## GdScRu6C2 in Fm-3m
r²SCAN results
volume: 14 Å³ per atom

## TaNi3 in Cmcm
r²SCAN results
volume: 12 Å³ per atom
experiment: TaNi3 (Pmmn): volume 12.34 Å³/atom (diffraction)

## Sr6Au2N3Cl in P-3m1
r²SCAN results
volume: 24 Å³ per atom

## Cu3Zr2F17 in R-3m
r²SCAN results
volume: 14 Å³ per atom

## Mn2Co4GaTe in P4/mmm
r²SCAN results
volume: 12 Å³ per atom

## CsCrF3 in C2/c
r2SCAN+U results
volume: 20 Å³ per atom

## Rb4Au7Sn2 in R-3m
PBE results
volume: 32 Å³ per atom
experiment: volume 29.88 Å³/atom (diffraction)

## CrOF2 in Cc
r2SCAN+U+rVV10 results
volume: 11 Å³ per atom

## MnRhSi in Pnma
r²SCAN results
volume: 14 Å³ per atom

## NbI3Br in C2
r2SCAN+rVV10 results
volume: 35 Å³ per atom

## SrAgP in P63/mmc
HSEsol results
volume: 23 Å³ per atom

## UFeSi2 in P2_1/m
r²SCAN results
volume: 16 Å³ per atom

## YInSe2 in R-3m
HSE06 results
volume: 29 Å³ per atom

## FeO2 in Pbca
r²SCAN results
volume: 9 Å³ per atom
experiment: FeO2 (P1): volume 14.21 Å³/atom (diffraction)

## YCoB in P4/nmm
PBE results
volume: 16 Å³ per atom

## LiInW2O8 in P2/c, ISPIN = 1
r2SCANh results
volume: 11 Å³ per atom
experiment: LiInW2O8 (C2/c): volume 11.47 Å³/atom (293 K, diffraction)